crystal  space group  case  experiment  theory  remark  result
Ba2SrB2O6  R-3m, rhombohedral  Ga-on-B substitution, 1 in 8  -  r2SCAN0  -  calculated widest gap near the Fermi level 5.923 eV; calculated gap between filled and empty levels 5.923 eV
ordered In0.625Al0.375Sb  Pm, monoclinic  -  -  MS-PBEl  -  calculated widest gap near the Fermi level 0.391 eV; calculated gap between filled and empty levels 0.391 eV
ordered Mg0.5Cd0.5Se0.75Te0.25  Cm, monoclinic  neutral Cd-on-Mg antisite defect (site 1 of 2), 32-atom cell  -  GW (G0W0 from PBE)  -  calculated widest gap near the Fermi level 1.793 eV; calculated gap between filled and empty levels 1.793 eV
orthorhombic magnesium germanium nitride  -  Ru-on-Ge substitution, 1 in 8  MgGeN2 (Pna21): band gap 4.28 eV (film, optical transmittance)  HISS  -  calculated widest gap near the Fermi level 3.118 eV; calculated gap between filled and empty levels 3.118 eV
CuHg2BS4  I-4, tetragonal  Ag-on-Hg substitution (site 1 of 2), 1 in 8  -  HSE06  doubtful: the k-mesh, or the interpolation on it, may be too coarse  calculated widest gap near the Fermi level 1.258 eV
CsCoC4O4  I-4  neutral C vacancy, 40-atom cell  -  r2SCAN  -  calculated widest gap near the Fermi level 2.144 eV; calculated gap between filled and empty levels 2.144 eV
InAl2BN4  P-42m  neutral Li interstitial, 64-atom cell  -  LDA  -  calculated widest gap near the Fermi level 2.199 eV; calculated gap between filled and empty levels 0.000 eV
8H-silicon carbide  -  Nb-on-Si substitution (site 2 of 4), 12.5% Nb  undoped SiC (8H, P63mc): band gap 2.86 eV (indirect, exciton gap)  rSCAN  -  calculated widest gap near the Fermi level 0.281 eV; calculated gap between filled and empty levels 0.000 eV
HCrO2  Cc, monoclinic  neutral native O interstitial, 32-atom cell  HCrO2 (phase not stated): optical gap 3.0 eV (n-type inner layer of passive film on Cr, pH 8.5 buffer, photocurrent spectroscopy)  vdW-DF-C09  -  calculated widest gap near the Fermi level 1.069 eV; calculated gap between filled and empty levels 1.069 eV
YCrO4F  C2/m, monoclinic  -  -  LC-ωPBE  -  calculated widest gap near the Fermi level 9.378 eV; calculated gap between filled and empty levels 9.378 eV
Zn4SeTe3  P3m1  neutral Zn vacancy (site 3 of 4), 32-atom cell  -  PBEsol  -  calculated widest gap near the Fermi level 0.665 eV; calculated gap between filled and empty levels 0.000 eV
InAl2As2Sb  I-4m2, tetragonal  Ge-on-As substitution, 1 in 10  -  HSE06  -  calculated widest gap near the Fermi level 1.263 eV; calculated gap between filled and empty levels 0.000 eV
In3SbTe6  P21/m, monoclinic  -  -  HSE06+D3(BJ)  -  calculated widest gap near the Fermi level 0.379 eV; calculated gap between filled and empty levels 0.379 eV
Ca3Mg2Cu2P4  P-3m1, trigonal  neutral Ca vacancy (12-fold site), 33-atom cell  -  GAM  -  calculated widest gap near the Fermi level 0.718 eV; calculated gap between filled and empty levels 0.000 eV
MnPO4  Pnma  Ti substituting for Mn, 12.5% Ti  -  WC  not the ground state  calculated widest gap near the Fermi level 0.327 eV; calculated gap between filled and empty levels 0.000 eV
ordered ZnS0.25Se0.25Te0.5  Pmm2, orthorhombic  neutral Te-on-Zn antisite defect (next to 2 Se and 2 Te), 32-atom cell  -  HISS  -  calculated widest gap near the Fermi level 0.908 eV; calculated gap between filled and empty levels 0.908 eV; net spin moment of the cell 2 μB; largest spin moment on one atom 0.668 μB